Calculated properties

Pb2BiTaO6 (Amm2) by DFT (r2SCAN) → cell length a 8.053 Å, lattice constant b 6.396 Å, lattice parameter c 6.548 Å, ρ 8.866 g/cm^3, mean nearest-neighbour distance 2.067 Å
trigonal Te (P3221, trigonal), -0.8% uniaxial strain along [1-100] by DFT (PBEsol) → cell length a 4.290 Å, lattice parameter c 5.975 Å, ρ 6.641 g/cm^3, mean nearest-neighbour distance 2.912 Å, shortest Te–neighbor distance in the first coordination shell 2.912 Å, first-shell Te bond distance (max.) 2.914 Å [experiment: unstrained Te (P3121): a = 4.45, c = 5.91 Å (298 K); unstrained Te (hexagonal-rhombohedral, metallic, P3121): density 6.24 g/cm³]
ordered Ge1.5Si1.5N4 (C2, monoclinic), -2.4% biaxial strain in the (010) plane by DFT (PBE) → cell length a 9.204 Å, lattice constant b 6.859 Å, lattice parameter c 6.461 Å, ρ 4.722 g/cm^3, mean nearest-neighbour distance 1.761 Å, shortest Ge–neighbor distance in the first coordination shell 1.836 Å
Si4CGe3 (Amm2, orthorhombic), +3% uniaxial strain along [100] by DFT (PBEsol) → cell length a 3.821 Å, lattice constant b 7.464 Å, lattice parameter c 10.38 Å, ρ 3.841 g/cm^3, mean nearest-neighbour distance 2.169 Å, shortest Ge–neighbor distance in the first coordination shell 2.309 Å
TaW (Cmmm), +1.5% uniaxial strain along [100] by DFT (PBEsol) → cell length a 3.254 Å, lattice constant b 4.546 Å, lattice parameter c 4.490 Å, ρ 18.24 g/cm^3, mean nearest-neighbour distance 2.772 Å, shortest W–neighbor distance in the first coordination shell 2.772 Å
ZrNbN2 (P4/mmm), -4.5% biaxial strain in the (001) plane by DFT (PBEsol) → cell length a 3.010 Å, lattice parameter c 4.534 Å, ρ 8.578 g/cm^3, mean nearest-neighbour distance 2.128 Å, shortest Nb–neighbor distance in the first coordination shell 2.128 Å, first-shell Nb bond distance (max.) 2.267 Å
Cd3In2GeO8 (Cm, monoclinic) by DFT (PBEsol) → cell length a 18.15 Å, lattice constant b 3.378 Å, lattice parameter c 6.241 Å, ρ 6.705 g/cm^3, mean nearest-neighbour distance 2.041 Å, β angle of the conventional unit cell 96.66 deg
La2TiGaO6 (P4/mmm, tetragonal), at 5 GPa by DFT (PBEsol) → cell length a 3.856 Å, lattice parameter c 7.728 Å, ρ 7.101 g/cm^3, mean nearest-neighbour distance 2.079 Å, shortest Ti–neighbor distance in the first coordination shell 1.928 Å, first-shell Ti bond distance (max.) 1.952 Å
CuMnO2 (P-1, triclinic) by DFT (PBEsol) → cell length a 2.845 Å, lattice constant b 3.083 Å, lattice parameter c 5.871 Å, ρ 5.595 g/cm^3, mean nearest-neighbour distance 1.844 Å, shortest O–neighbor distance in the first coordination shell 1.824 Å [experiment: a = 2.88 Å (2 K, neutron powder diffraction, on the paper's own axes); CuMnO2 (crednerite, C2/m): density 5.34 g/cm³]
ordered GaSe0.25S0.75, 2D sheet, -0.8% uniaxial strain in its plane, at right angles to a shortest lattice vector by DFT (r2SCAN) → cell length a 3.652 Å, lattice constant b 6.254 Å, mean nearest-neighbour distance 2.347 Å, thickness between the outermost atoms 4.712 Å, shortest S–neighbor distance in the first coordination shell 2.320 Å, first-shell S bond distance (max.) 2.349 Å
Nd3CoGe2 (Pnma, orthorhombic) by DFT (PBE) → cell length a 11.95 Å, lattice constant b 4.242 Å, lattice parameter c 11.56 Å [experiment: a = 11.819, b = 4.254, c = 11.32 Å (polycrystal, 2 K, neutron powder diffraction, on the paper's own axes)]
Li2BeSiO4 (Pc, monoclinic) by DFT (PBEsol) → cell length a 4.701 Å, lattice constant b 4.943 Å, lattice parameter c 7.699 Å, ρ 2.695 g/cm^3, mean nearest-neighbour distance 1.716 Å, β angle of the conventional unit cell 127.6 deg [experiment: a = 4.702 Å (single crystal, single-crystal X-ray diffraction, on the paper's own axes), density 2.688 g/cm³ (liberite)]
PbFe2ZrO6 (R3, rhombohedral), +1% uniaxial strain along [0001] by DFT (PBE) → cell length a 5.445 Å, lattice parameter c 14.45 Å, ρ 6.798 g/cm^3, mean nearest-neighbour distance 2.029 Å, shortest Fe–neighbor distance in the first coordination shell 1.929 Å, first-shell Fe bond distance (max.) 2.168 Å
CuAlAsBr (I212121, orthorhombic) by DFT (PBE) → cell length a 5.908 Å, lattice constant b 6.108 Å, lattice parameter c 11.44 Å, ρ 3.947 g/cm^3, mean nearest-neighbour distance 2.388 Å, shortest Al–neighbor distance in the first coordination shell 2.407 Å
W2Se3S (Cm) by r2SCAN+D3(BJ) → cell length a 11.32 Å, lattice constant b 6.532 Å, lattice parameter c 7.488 Å, ρ 8.811 g/cm^3, mean nearest-neighbour distance 2.466 Å, β angle of the conventional unit cell 119.9 deg
KSc2AgO4 (C2/m, monoclinic), +3% uniaxial strain along [100] by DFT (PBEsol) → cell length a 12.84 Å, lattice constant b 3.200 Å, lattice parameter c 5.532 Å, ρ 4.674 g/cm^3, mean nearest-neighbour distance 2.127 Å, shortest Ag–neighbor distance in the first coordination shell 2.188 Å